DFT results

RuY (Pm-3m) (under uniaxial strain of -0.75% in the [111] direction) was studied in AM05, where its density of states within about 0.2 eV of the Fermi level equals 0.915 states/eV per atom, its mean Fermi velocity equals 5.325 10⁵ m/s, its energy relative to the unstrained cell equals 0.312 meV/atom and its uniaxial stress, positive in tension equals -0.731 GPa.
Within PET-OMAD-S (machine-learned potential), Al2Ga5As4Sb3 (R3m) is found to have an energy of formation of -0.22 eV/atom.
Within EAM (force field), NiPt6Fe (P4/mmm) ((001) biaxial strain, ε = +2%) is found to have a volume of 14.0 Å³/atom.
Ruddlesden–Popper Sr3Ti2O7 (I4/mmm) was studied in hybrid DFT (HSE06), where its energy of formation equals -3.26 eV/atom.
Within DFT (r2SCAN), HfCu2SSe2 (C2/m) (+2.4% [010] uniaxial strain, lateral dimensions fixed) is found to have a calculated band gap of 0.97 eV.
Mn5Te4 (I4/m) was studied in MACE-MPA-0 (machine-learned potential), where its bulk modulus equals 31 GPa.
alpha-quartz silica was studied in DFT-PBEsol (remark: doubtful), where its hole mass (harmonic mean over directions) equals 3.308 m_e.
MnAl (manganese aluminum) (Pm-3m) (+1% biaxial strain parallel to (110), zero out-of-plane strain) was studied in DFT-PBEsol, where its net moment equals 0.94 μB/atom.
BaAuAlF6 (P312) (at 1.5 GPa) was studied in GW (G0W0 from HSE06), where its calculated band gap equals 5.46 eV.
Within OFR2, antiperovskite AlTi3C is found to have a density of states within about 0.2 eV of the Fermi level of 0.591 states/eV per atom.
In the lab, unstrained ZnO (P63mc) shows a band gap of 3.37 eV (powder, 10 K, photoluminescence). ZnO (zinc oxide) (+2.4% biaxial strain parallel to (10-10), zero out-of-plane strain) was studied in r2SCANh, where its calculated smallest direct gap equals 1.966 eV.
Within hybrid DFT (HSE06), NiCu3PdSc (R3m) is found to have a density of states within about 0.2 eV of the Fermi level of 0.281 states/eV per atom.
FeNb3ZrN5 (Imm2) was studied in PBEsol+SOC, where its density of states within about 0.2 eV of the Fermi level equals 0.381 states/eV per atom, its largest spin moment on one atom equals 2.539 μB and its largest orbital moment on one atom, in size equals 0.045 μB.
RhSbTe (Pmn21) was studied in hybrid DFT (HSE06), where its density of states within about 0.2 eV of the Fermi level equals 0.066 states/eV per atom.
Within SCAN, Pb2CdSn2S5 (R-3m) (remark: doubtful: it includes the strain energy of another functional's geometry) is found to have an energy of formation of -0.53 eV/atom.
InPu (P4/mmm) was studied in WC, where its net moment equals 2.82 μB/atom.